According to PBEsol, hexagonal SrCuP in P6_3/mmc, #194 has a V/N of 20.0 Å3/atom.
At the EAM (force field) level, TiW3Co8 in P-4m2 shows a V/N of 12.9 Å3/atom.
According to PBEsol, tetragonal PbTiO2Te in I4mm, #107 (at p = 20 GPa) has a V/N of 14.6 Å3/atom.
At the SevenNet-0 (machine-learned potential) level, W2MoSi6 in Fmmm shows a V/N of 13.7 Å3/atom.
According to PBE, HfSi5C6 in R3 has a V/N of 11.3 Å3/atom.
At the LDA level, WMoS4 in Pm shows a V/N of 17.0 Å3/atom.
According to r2SCAN, Nb2Mo3 in C2/m (+2% uniaxial strain along [100]) has a V/N of 16.5 Å3/atom.
According to PBE, monoclinic ordered Ge2.5Si0.5N4 in Pm, #6 has a V/N of 12.3 Å3/atom.
According to r2SCAN, cubic cobalt monosilicide (CoSi) in Fm-3m, #225 has a V/N of 12.4 Å3/atom.
According to PET-OMat-S (machine-learned potential), orthorhombic Ti3Mn3InSb in Amm2, #38 (biaxially strained by +1.6% in the (001) plane) has a V/N of 16.9 Å3/atom.
At the PBEsol level, trigonal CoFeNi in P3m1, #156 shows a V/N of 10.7 Å3/atom.
According to r2SCAN, rhombohedral ordered Ge0.2Si0.8C in R3m, #160 has a V/N of 10.6 Å3/atom.
According to r2SCAN, trigonal Fe8CuNi3 in P-3m1, #164 has a V/N of 11.7 Å3/atom.
According to PET-OMat-S (machine-learned potential), LiNbO3 in C2/m has a V/N of 13.0 Å3/atom. Measurements on LiNbO3 (R3c) find a volume of 10.55 Å³/atom (diffraction).
According to LDA, Sb2Se3 in C2/m has a V/N of 25.6 Å3/atom. When Sb2Se3 (Pnma) is measured, the volume is 26.92 Å³/atom (diffraction).
According to r²SCAN+rVV10, 1T-RhTe2 in P-3m1 (+2.4% biaxial strain in the (0001) plane) has a V/N of 24.6 Å3/atom. Experimentally, unstrained RhTe2 (Pa-3) has a volume of 22.27 Å³/atom (diffraction).
At the PBE level, Cd4SSe2Te in Cm (-3% uniaxial strain along [010]) shows a V/N of 29.7 Å3/atom.
At the PBE level, orthorhombic HfNb3Se8 in Cmmm, #65 shows a V/N of 24.5 Å3/atom.
According to PBEsol, orthorhombic FeCo2Pt in Pmm2, #25 has a V/N of 11.9 Å3/atom.
At the PBEsol level, gamma-alane (biaxially strained by -1.5% in the (010) plane) shows a V/N of 9.4 Å3/atom. Measurements on unstrained AlH3 (Pnnm) find a volume of 9.52 Å³/atom (293 K, diffraction).
According to MACE-MPA-0 (machine-learned potential), monoclinic In5AlP4As2 in Cm, #8 has a V/N of 26.4 Å3/atom.
At the PBE level, tetragonal Tm2VIr5C2 in P4/mbm, #127 shows a V/N of 14.2 Å3/atom.
At the PBE level, rhombohedral ordered Cd0.5Zn0.5Te in R3m, #160 (at p = 0.5 GPa) shows a V/N of 32.4 Å3/atom.
At the PBE+D3(BJ) level, monoclinic SbTaBr8 in P2/m, #10 shows a V/N of 31.4 Å3/atom.
According to PBE, monoclinic Ho2CoSi2 in C2/m, #12 has a V/N of 18.5 Å3/atom.
At the MACE-MPA-0+D3(BJ) (machine-learned potential) level, tetragonal scandium niobate (ScNbO4) in P-4m2, #115 (at p = 12 GPa) shows a V/N of 10.0 Å3/atom.
At the MACE-MPA-0 (machine-learned potential) level, ilmenite AgSbO3 in R-3 shows a V/N of 14.3 Å3/atom. When AgSbO3 (Fd-3m) is measured, the volume is 13.44 Å³/atom (298 K, diffraction).
According to r2SCAN, cubic magnesium plumbide (Mg2Pb) in Fm-3m, #225 has a V/N of 26.9 Å3/atom. Experimentally, it has a volume of 26.38 Å³/atom (293 K, diffraction).
At the GFN1-xTB (tight binding) level, W4S7Se in P3m1 (-0.5% biaxial strain in the (0001) plane) shows a V/N of 17.1 Å3/atom.
At the rigid-ion Morse (force field) level, trigonal ordered Mg0.2Zn0.8O in P3m1, #156 (ε_[1-100] = +1%, uniaxial) shows a V/N of 11.7 Å3/atom.
At the r2SCAN level, CaH2GeO4 in I-42d shows a V/N of 10.2 Å3/atom.
At the PBEsol level, trigonal NbSiC2 in P3m1, #156 shows a V/N of 12.1 Å3/atom.